Calculated properties

Task: estimate the PBEsol result for K<sub>2</sub>NaCl<sub>3</sub> [#164] (biaxial ε<sub>∥</sub> = +1.5%, (0001) plane) (remark: without LO-TO splitting).
Answer: highest optical phonon frequency at Γ 197 cm^-1

Task: estimate the SevenNet-l3i5 (machine-learned potential) result for ScAl3O6 [Pm] (remark: without LO-TO splitting).
Answer: highest optical phonon frequency at Γ 1095 cm^-1

Q: What does PBEsol give for ThBi<sub>2</sub> [#129] (at 2 GPa) (remark: without LO-TO splitting)?
A: The highest optical phonon frequency at Γ is 125 cm^-1.

Q: What does PBEsol give for MgH<sub>2</sub>SeO<sub>5</sub> [#15] (in the MgH<sub>2</sub>SO<sub>5</sub> lattice) (remark: without LO-TO splitting)?
A: The highest optical phonon frequency at Γ is 2983 cm^-1.

Task: estimate the MACE-MPA-0 (machine-learned potential) result for MgSnN<sub>2</sub> [#156] (at 4 GPa) (remark: without LO-TO splitting).
Answer: highest optical phonon frequency at Γ 647 cm^-1

Q: What does r2SCAN give for InGaO3 [Cm] (remark: without LO-TO splitting)?
A: The highest optical phonon frequency at Γ is 757 cm^-1.

Q: What does PBEsol give for Cd<sub>2</sub>SSe [#187] (biaxial ε<sub>∥</sub> = +2.4%, (0001) plane) (remark: without LO-TO splitting)?
A: The highest optical phonon frequency at Γ is 202 cm^-1.

Task: estimate the rev-vdW-DF2 result for Ga<sub>3</sub>AlAs<sub>4</sub> [#156] (remark: without LO-TO splitting).
Answer: highest optical phonon frequency at Γ 358 cm^-1

Q: What does PBEsol give for 2H-SiC [#186] (+1.5% biaxial strain in (10-10), no Poisson relaxation) (remark: without LO-TO splitting)?
A: The highest optical phonon frequency at Γ is 793 cm^-1.
Experiment gives unstrained SiC (3C (zinc blende), F-43m) a highest zone-centre phonon of 797.5 cm⁻¹ (292 K, FTIR reflectance).

Task: estimate the CHGNet 0.3.0 (machine-learned potential) result for La2ScAlO6 [P4/mmm] (remark: without LO-TO splitting).
Answer: highest optical phonon frequency at Γ 773 cm^-1

Task: estimate the bond-order (force field) result for zinc-blende GaAs [F-43m] (remark: without LO-TO splitting).
Answer: highest optical phonon frequency at Γ 305 cm^-1
In the lab, GaAs (F-43m) shows a highest zone-centre phonon of 269.1 cm⁻¹ (polycrystal, 295 K, micro-Raman).

Q: What does PBE give for Ba2TiTaO6 [P4/mmm] (remark: without LO-TO splitting)?
A: The highest optical phonon frequency at Γ is 581 cm^-1.

Task: estimate the MACE-MPA-0 (machine-learned potential) result for KBiHf2O6 [C2/m] (remark: without LO-TO splitting).
Answer: highest optical phonon frequency at Γ 731 cm^-1

Q: What does revPBE give for fluorite-type CoSi<sub>2</sub> [#225] (remark: without LO-TO splitting)?
A: The highest optical phonon frequency at Γ is 328 cm^-1.

Q: What does PET-MAD-S 1.6 (machine-learned potential) give for TaW<sub>2</sub>Ti [#47] (remark: without LO-TO splitting)?
A: The highest optical phonon frequency at Γ is 259 cm^-1.

Task: estimate the PBEsol result for MgO [Fm-3m] (remark: without LO-TO splitting).
Answer: highest optical phonon frequency at Γ 393 cm^-1
Experiment gives MgO (Fm-3m) a highest zone-centre phonon of 396.5 cm⁻¹ (rocksalt, single crystal, 295 K, infrared reflectance).